Computed values

stannite CZSiS (I-42m), (110) in-plane biaxial strain of -1.6% / r2SCAN meta-GGA / V/N 17.5 A^3/atom; vs experiment: unstrained Cu2ZnSiS4 (Pmn21): volume = 18.26 Å³/atom (296 K, diffraction)
InGaSSe (R3m) / evGW@r2SCAN / theoretical lowest direct bandgap 1.898 eV
Be₂Zn₂STe₃ (Pmm2), under an applied pressure of 2 GPa / B1WC / theoretical lowest direct bandgap 2.346 eV / median energy of optical transitions 6.032 eV
Li₂HCl (R-3m), (0001) biaxial strain, ε∥ = +3%, ε⊥ = 0 / WC (remark: without LO-TO splitting) / highest optical phonon frequency at Γ 721 cm^-1
BaAg₄Se₃ (Cmcm) / MACE-MPA-0 (machine-learned potential) / ΔHf -0.57 eV per atom
TiFe₂Al (P4/mmm), (100) biaxial strain, ε∥ = -2.25%, ε⊥ = 0 / PBEsol+SOC / D(E) averaged from about 0.2 eV below to about 0.2 eV above EF 1.123 states/eV per atom / maximum atom-resolved spin moment 0.245 μ_B / maximum absolute site-resolved orbital moment m_orb 0.017 μ_B
KNp₂Se₆ (Immm) / SevenNet-l3i5 (machine-learned potential) / ΔHf -1.02 eV per atom
Sr5MoCr4O15 (P1) / PBE+U / theoretical Eg sampled on the k-grid (possibly larger than the full-zone gap, set to 0 when less than 0.1 eV) 0.84 eV
InAlNSb (P3m1) / r2SCAN meta-GGA / V/N 20.2 A^3/atom
Zr₂CoNiSb₂ (P-4m2) / MACE-MPA-0 (machine-learned potential) / V/N 18.8 A^3/atom
Cu5Si (P-62m) / r2SCAN meta-GGA / ΔHf -0.05 eV per atom
Mn₂Ni₄PtPd (Pmmm), (001) in-plane biaxial strain of +0.75% / GGA-PBEsol / V/N 12.1 A^3/atom
Ta₅WRu₆ (Immm) / SevenNet-l3i5 (machine-learned potential) / lowest zone-center optical phonon frequency (negative if imaginary) 31.88 cm^-1
Cu₂Sn (P6₃/mmc) / LAK / D(E) averaged from about 0.2 eV below to about 0.2 eV above EF 0.252 states/eV per atom
Ni₉PdSn₂ (P4/mmm) / MACE-MPA-0 (machine-learned potential) / second-order elastic constant C44 103.8 GPa / polycrystalline Poisson's ratio ν (Hill average) 0.303 / longitudinal sound velocity vl (polycrystalline) 5.397 km/s / aggregate shear-wave velocity VS 2.870 km/s / Debye temperature (elastic) 409.7 K
α-quartz silicon dioxide / GGA-PBEsol / ΔHf -2.85 eV per atom; vs experiment: formation enthalpy = -910.9 kJ/mol (298 K, Kubaschewski thermochemical tables)
Co₆Sn₅Al (Cmmm), (010) in-plane biaxial strain of +3.6% / HSE06 hybrid DFT / net spin moment 0.49 Bohr magnetons per atom
Y₄SeTe₅ (C2/m) / HSE06 hybrid DFT / V/N 33.9 A^3/atom
naphthalene (C₁₀H₈), under an applied pressure of 1 GPa / TASK / theoretical band gap Eg 3.50 eV; vs experiment: C10H8 (P21/c) at ambient pressure: optical gap = 3.9 eV (lowest singlet exciton)
NbW₃S₄Se₄ (Imm2), uniaxial [001] strain of +3% / OFR2 / D(E) averaged from about 0.4 eV below to about 0.4 eV above EF 0.310 states/eV per atom
cubic indium(III) nitride, strained +4.5% in shear between [110] and [001] / HSE06 hybrid DFT / theoretical lowest direct bandgap 0.428 eV / E_strain 9.637 meV atom⁻¹ / τ 4.298 GPa; vs experiment: unstrained InN (zincblende, F-43m): band gap = 0.61 eV (direct)
TiSiC₂ (Pmm2), at the lattice parameters of PbSiC₂ / r2SCAN+rVV10 / theoretical band gap Eg 0.00 eV
MnGaGe (P4/nmm), -1% biaxial strain in the (001) plane / SOGGA / net spin moment 0.58 Bohr magnetons per atom; vs experiment: unstrained MnGaGe (Cu2Sb type, P4/nmm): saturation moment per atom = 0.553 μB
NaYO2 (P63/mmc), at 10 GPa / PET-MAD-S 1.6 (machine-learned potential) / second-order elastic constant C44 27.69 GPa / polycrystalline Poisson's ratio ν (Hill average) 0.297 / longitudinal sound velocity vl (polycrystalline) 6.504 km/s / aggregate shear-wave velocity VS 3.492 km/s / Debye temperature (elastic) 497.6 K
BaRu₂SiP (I4mm), uniaxial [001] strain of -2% / HSE06 hybrid DFT / D(E) averaged from about 0.2 eV below to about 0.2 eV above EF 0.308 states/eV per atom / E_strain 1.798 meV atom⁻¹ / stress along the uniaxial loading direction (positive for tension) -1.450 GPa
Ga₅AlN₃As₃ (P3m1), (0001) in-plane biaxial strain of -2.4% / r2SCAN meta-GGA / a-axis lattice constant 3.483 Å / lattice parameter c 18.21 Å / ρ 5.576 g cm⁻³ / mean nearest-neighbor separation 2.078 Å / shortest N–X distance (X in the first shell) 1.953 Å / largest N–ligand distance in the first coordination shell 2.081 Å
I (I4/mmm) / DFT-LDA / V/N 35.8 A^3/atom; vs experiment: I (Cmce): volume = 41.15 Å³/atom (100 K, diffraction)
LuNiZn₄ (F-43m) / PET-OMat-S (machine-learned potential) / bulk modulus 94 GPa
SnSi₆C₃Ge₄ (Imm2) / PET-OMAD-S (machine-learned potential) / ΔHf 0.29 eV per atom
PdPtB (Cm) / r2SCAN+rVV10 / D(E) averaged from about 0.4 eV below to about 0.4 eV above EF 0.253 states/eV per atom
Ta₃Mn₂Pd (P4/mmm) / MACE-MPA-0 (machine-learned potential) (remark: without LO-TO splitting) / highest optical phonon frequency at Γ 213 cm^-1
Ge5Si7C4 (Pm), at 20 GPa / GFN1-xTB (tight binding) / D(E) averaged from about 0.4 eV below to about 0.4 eV above EF 0.132 states/eV per atom